Crystal & Space group & System & measured & Method & Remark & Computed band-gap energy [eV] \\
\hline
orthorhombic Ta2NbPd6Al3 & Cmmm & - & - & HSE06 & - & 0.00 \\
tetragonal Sc2Sb & P4/nmm & - & - & HSE06 & - & 0.00 \\
L21 MnCo2Sn & - & shear strain of +2.25% between the [110] and [001] directions & - & r2SCAN & - & 0.00 \\
monoclinic GeTiO4 & Cc & - & - & evGW0@PBEsol & doubtful: the step to a band edge, which was taken from another method's bands, may not hold here & 7.19 \\
CaAl2TiO6 & R-3 & - & - & DD-r2SCANH & - & 6.61 \\
tetragonal PtPdGe4 & P4/mmm & in the PtPdSn4 lattice & - & r2SCAN & - & 0.00 \\
K2GeH6 & Fm-3m & on the lattice of K2SiH6 & - & mBEEF & - & 1.70 \\
wurtzite GaP & P63mc & -0.75% biaxial strain in the (10-10) plane & GaP (wurtzite, P63mc): band gap 2.13 eV (nanostructure, 4 K) & optB88-vdW & - & 1.22 \\
rhombohedral LaPdGaSi & R3m & - & - & r2SCAN & - & 0.00 \\
CaOCl & C2/m & - & - & HSE06 & - & 5.47 \\
tetragonal YInAl2N4 & I-4 & +4.5% (001) biaxial strain, out-of-plane dimension fixed & - & PBEsol & - & 1.35 \\
orthorhombic ordered In0.25Al0.75Sb & Pmm2 & under uniaxial strain of +1.6% in the [100] direction, other dimensions fixed & - & PBEsol+D3 & - & 0.90 \\
Bi2Te3 & R-3c & - & Bi2Te3 (phase not stated): band gap 0.13 eV (single crystal, 298 K, indirect, from absorption edge shape, optical transmission) & SCAN+rVV10 & - & 0.30 \\
tetragonal titanium orthosilicate & I-4 & - & - & HSE06 & - & 5.91 \\
cubic LiVOsGe & F-43m & in the LiVOsSi lattice & - & LDA & - & 0.00 \\
Si2CN4 & Aea2 & +2.25% shear strain between [001] and [100] & - & HSE06 & - & 5.77 \\
TlHF2 & R-3m & -1% uniaxial strain along [0001] & - & DD-r2SCANH & - & 6.79 \\
NaCu2PSe4 & I-42m & - & - & r2SCANh & - & 1.95 \\
monoclinic SrH2PbO2BrCl & Cm & - & - & PBEsol & - & 3.27 \\
TaNbNi & Fmmm & - & - & PBEsol & - & 0.00 \\
tetragonal Ni3Sn & I4/mmm & - & Ni3Sn (P63/mmc): band gap 0 eV (a metal, no gap) & HSE06 & - & 0.00 \\
Ga7N3Sb2As2 & P1 & - & - & LDA & - & 0.00 \\
tetragonal AgGa3As2Se2 & P-4m2 & +1.2% equibiaxial strain in (110) & - & HSE06 & - & 0.82 \\
rhombohedral ordered In0.5Ga2.5BN4 & R3m & - & - & HISS+SOC & - & 3.01 \\